Calculated properties

Task: estimate the r2SCAN+rVV10 result for a VRh3(100) (Pm-3m)/InP(100) (F-43m) stack.
Answer: interface dipole -0.25 eV

Q: What does r2SCAN give for Sr2LaWN4 [Pmn2_1]?
A: The electrons per atom (filled shells, N 2p) is 4.2 and the band centre from the valence band top (filled shells, N 2p) is -4.00 eV.

Q: What does r2SCAN give for a-ZrNiMg (atomic ratio Zr:Ni:Mg = 52:38:10) (remark: a learned potential made the glass; the density missed its lab check)?
A: The mean coordination by solid-angle shells is 12.190 and the mean bond length by solid-angle shells is 2.939 Å.

Q: What does r2SCAN give for In2(CN2)3 [R-3c] (T/K = 300)?
A: The lattice thermal conductivity (c) is 9.5 W/(m K).

Task: estimate the r2SCAN+SOC result for Ba2Ag2AsP [P-6m2] (remark: The undoped crystal's own electrons and holes change the coefficient by 10 μV/K or more up to 10¹⁸ per cm³ at 600 K and up to 10¹⁹ at 900 K, and the second set's often at heavier doping and lower temperature too. Those values hang on the gap, and on giving electrons and holes the same relaxation time. r2SCAN usually makes a gap too narrow. HSE06 gives these bands a gap of 0.74 eV).
Answer: undoped Seebeck coefficient (c, 300 K) 10 μV/K, undoped Seebeck coefficient (c, 600 K) -1 μV/K and undoped Seebeck coefficient (c, 900 K) -11 μV/K

Task: estimate the HSE06+SOC result for hole-type charge carriers in Pd2Sc2O7 [Fd-3m] (remark: The holes are so heavy that they may hop rather than move in bands, which the calculation assumes).
Answer: Seebeck coefficient at 900 K (doping 1e+18 per cm³) 939 μV/K, Seebeck coefficient at 900 K (doping 1e+19 per cm³) 741 μV/K, Seebeck coefficient at 900 K (doping 1e+20 per cm³) 542 μV/K and Seebeck coefficient at 900 K (doping 1e+21 per cm³) 344 μV/K

Task: estimate the r2SCAN+rVV10 result for CuHgPaTe3 [P2_1/m].
Answer: field gradient Vzz (Hg) -2.06 ×10²¹ V/m² and field gradient's asymmetry (Hg) 0.98

Task: estimate the r2SCAN result for V2SnC MAX phase [P63/mmc].
Answer: log moment slope with log volume 23.3

Q: What does r2SCAN+SOC give for Fe(SeO3)F [P2_1/c]?
A: The magnetic anisotropy constant is 0.092 MJ/m³ and the magnetic anisotropy energy is 0.045 meV per magnetic atom.

Task: estimate the r2SCAN+SOC result for Hf2Mn2In [Cmmm].
Answer: orbital moments (spins along b, Hf) -0.042 μB and orbital moments (spins along a, Hf) -0.030 μB

Task: estimate the r2SCAN with HSE06 band edges result for substitutional Mn on the Ca site (Mn_Ca) in calcium cyanamide (CaCN2) [R-3m] (at the chemical potential limit most favorable to the defect).
Answer: formation energy with Fermi level in mid gap 1.31 eV

Task: estimate the HSE06+SOC result for mobile electrons in Sr6TiO8 [Fm-3m].
Answer: highest power factor over relaxation time (with a coefficient of at least 100 microvolt per K, 300 K) 2.9 ×10¹⁰ W/(m K² s)

Q: What does r2SCAN give for recoil-free γ-ray resonance absorption by ruthenium-99 in URuSi [Pnma]?
A: The isomer shift against Ru metal (Ru) is -0.16 mm/s and the quadrupole coupling (Ru) is 0.24 mm/s.

Q: What does r2SCAN+SOC give for Ta3Ru5B2 [P4/mbm] (remark: The undoped crystal's own electrons and holes change the coefficient by 10 μV/K or more up to 10²¹ per cm³ at 300 K, up to 10²¹ at 600 K and up to 10²¹ at 900 K, and the second set's often at heavier doping and lower temperature too. Those values, of which some even have their sign reversed, hang on the overlap, and on giving electrons and holes the same relaxation time. r2SCAN can close a real gap. HSE06 gives these bands no gap)?
A: The undoped Seebeck coefficient with scattering by density of states (300 K) is -8 μV/K.

Q: What does r2SCAN give for Zn4OS3 [P-43m]?
A: The largest Pockels coefficient is 0.08 pm/V, the largest n3r is 0.95 pm/V and the largest n3r over the permittivity along the field is 0.10 pm/V.

Task: estimate the r2SCAN result for Zn5SeS4 [I-4m2].
Answer: rms displacement along one axis at 298 K (Zn) 0.105 Å, rms displacement along one axis at 298 K (Se) 0.094 Å and rms displacement along one axis at 298 K (S) 0.092 Å

Q: What does r2SCAN give for Ac2AuIrO8 [P-1]?
A: The calculated band gap with spin-orbit coupling is 0.12 eV.

Task: estimate the r2SCAN result for La2MgIrO6 [R-3].
Answer: Curie temperature 40 K, mean field temperature 52 K, Curie Weiss temperature 52 K, magnon bandwidth 44 meV, spin wave stiffness 126 meV Å² and exchange stiffness 0.41 pJ/m
Experimentally, La2MgIrO6 (P21/c) has a Curie-Weiss temperature of -19 K (from the magnetic susceptibility, on a polycrystal).

Task: estimate the r2SCAN result for recoil-free γ-ray resonance absorption by iridium-193 in HfIrGa [Pnma].
Answer: quadrupole splitting (Ir) 4.19 mm/s, field gradient Vzz (Ir) 24.5 ×10²¹ V/m² and field gradient's asymmetry (Ir) 0.83

Task: estimate the r2SCAN result for Pb2Hg4O(NO3)6 [Fd-3m].
Answer: field gradient Vzz (N) -0.32 ×10²¹ V/m², field gradient's asymmetry (N) 0.79, quadrupole coupling size (N) 0.158 MHz and highest NQR line (N) 0.149 MHz

Q: What does r2SCAN give for Bi2(SeO4)(TeO3)2 [C2/c]?
A: The electron polaron mass is 6.3 m_e.

Q: What does r2SCAN+U give for Sm2Co(SO4)2(TeO3)2 [P-1] (T/K = 300)?
A: The median free path (heat carriers) is 22 nm, the median speed (heat carriers) is 2.3 km/s and the median lifetime (heat carriers) is 8.7 ps.

Q: What does HSE06+SOC give for hole-type charge carriers in Cs2Cd(SeO3)2 [R-3m] (remark: The holes are so heavy that they may hop rather than move in bands, which the calculation assumes)?
A: The Seebeck coefficient at 300 K (doping 1e+18 per cm³) is 825 μV/K, the Seebeck coefficient at 300 K (doping 1e+19 per cm³) is 627 μV/K, the Seebeck coefficient at 300 K (doping 1e+20 per cm³) is 429 μV/K and the Seebeck coefficient at 300 K (doping 1e+21 per cm³) is 232 μV/K.

Q: What does r2SCAN give for Y2MgCo9 [R3m]?
A: The plasma frequency is 3.14 eV, the rms Fermi velocity is 2.85 ×10⁵ m/s, the resistivity times mean free path is 17.7 ×10⁻¹⁶ Ω m², the lowest plasma frequency is 3.13 eV, the highest plasma frequency is 3.14 eV and the resistivity times mean free path along best axis is 16.2 ×10⁻¹⁶ Ω m².